First-principles data

Calculations on ordered Ga1.5Al0.5O3 [P-1] with r2SCAN (remark: without LO-TO splitting) yield a top zone-centre optical mode of 781 cm-1.

Calculations on La2ScTiO6 [P21/c] with r2SCAN+U (remark: without LO-TO splitting) yield a top zone-centre optical mode of 672 cm-1.

With r2SCAN, we obtain for 3R-CaGe2 (remark: without LO-TO splitting) a top zone-centre optical mode of 238 cm-1.

With r2SCAN, we obtain for GaO3Rb3 [C2/m] (remark: without LO-TO splitting) a top zone-centre optical mode of 632 cm-1.

Calculations on Li4P2S6 [P-3m1] with r2SCAN (remark: without LO-TO splitting) yield a top zone-centre optical mode of 609 cm-1.

Calculations on GeHg2O4 [Fddd] with r2SCAN+rVV10 (remark: without LO-TO splitting) yield a top zone-centre optical mode of 780 cm-1.

With r2SCAN+rVV10, we obtain for ZnC6H2O4N2·2H2O [P-1] (remark: without LO-TO splitting) a top zone-centre optical mode of 3390 cm-1.

Calculations on Li2CaBr4 [C2/m] with r2SCAN+rVV10 (remark: without LO-TO splitting) yield a top zone-centre optical mode of 363 cm-1.

With r2SCAN, we obtain for La2Mo3O12 [C2/c] (remark: without LO-TO splitting) a top zone-centre optical mode of 930 cm-1.

With r2SCAN, we obtain for Mg6MnS8 [Fm-3m] (remark: without LO-TO splitting) a top zone-centre optical mode of 373 cm-1.

With r2SCAN+rVV10, we obtain for F6InScSn [P3m1] (remark: without LO-TO splitting) a top zone-centre optical mode of 518 cm-1.

With r2SCAN+U, we obtain for beta′-LiNiO4P (remark: without LO-TO splitting) a top zone-centre optical mode of 1146 cm-1.

Calculations on Na2WTe4O12 [C2/c] with r2SCAN (remark: without LO-TO splitting) yield a top zone-centre optical mode of 919 cm-1.

With r2SCAN, we obtain for ordered MgSe0.2S0.8 [I4/mmm] (remark: without LO-TO splitting) a top zone-centre optical mode of 358 cm-1.

Calculations on NaCl-type OSr with r2SCAN (remark: without LO-TO splitting) yield a top zone-centre optical mode of 214 cm-1. As measured, OSr (Fm-3m) has a highest zone-centre phonon of 227 cm⁻¹ (infrared dielectric response).

With r2SCAN, we obtain for BaAuF6 [C2/m] (remark: has imaginary modes; without LO-TO splitting) a top zone-centre optical mode of 606 cm-1.

Calculations on KAgF4 [I4/mcm] with r2SCAN (remark: without LO-TO splitting) yield a top zone-centre optical mode of 589 cm-1.

With r2SCAN+rVV10, we obtain for BBiCaS4 [C2/m] (remark: without LO-TO splitting) a top zone-centre optical mode of 888 cm-1.

With r2SCAN+U, we obtain for La2Ni2O5 [P42/m] (remark: without LO-TO splitting) a top zone-centre optical mode of 603 cm-1.

With r2SCAN, we obtain for BaLi2S4Si [I-42m] (remark: without LO-TO splitting) a top zone-centre optical mode of 510 cm-1.

Calculations on CdEr2S4 spinel with r2SCAN (remark: without LO-TO splitting) yield a top zone-centre optical mode of 343 cm-1.

With r2SCAN+U, we obtain for FeIn2PuO8 [Cmmm] (remark: without LO-TO splitting) a top zone-centre optical mode of 723 cm-1.

Calculations on Cu2S3SeSiZn [Cm] with r2SCAN (remark: without LO-TO splitting) yield a top zone-centre optical mode of 490 cm-1.

With r2SCAN+rVV10, we obtain for ordered GaSb0.75As0.25 [P-43m] (remark: without LO-TO splitting) a top zone-centre optical mode of 237 cm-1.

Calculations on Ba2FeO6Ta [Fm-3m] with r2SCAN+U (remark: without LO-TO splitting) yield a top zone-centre optical mode of 792 cm-1.

Calculations on Bi2Ti2O7 [Fd-3m] with r2SCAN (remark: has imaginary modes; without LO-TO splitting) yield a top zone-centre optical mode of 741 cm-1.

With r2SCAN, we obtain for AgCuF5 [P-1] (remark: has imaginary modes; without LO-TO splitting) a top zone-centre optical mode of 558 cm-1.

Calculations on Ba2Hf7O16 [R-3] with r2SCAN (remark: without LO-TO splitting) yield a top zone-centre optical mode of 772 cm-1.

With r2SCAN+U, we obtain for AgF6NiSr [P21/c] (remark: without LO-TO splitting) a top zone-centre optical mode of 467 cm-1.

With r2SCAN, we obtain for K2PtS2 [Immm] (remark: without LO-TO splitting) a top zone-centre optical mode of 351 cm-1.

With r2SCAN+rVV10, we obtain for BaBi4Mg5 [P-3m1] (remark: without LO-TO splitting) a top zone-centre optical mode of 238 cm-1.

With r2SCAN+rVV10, we obtain for KScSeTe [R3m] (remark: without LO-TO splitting) a top zone-centre optical mode of 263 cm-1.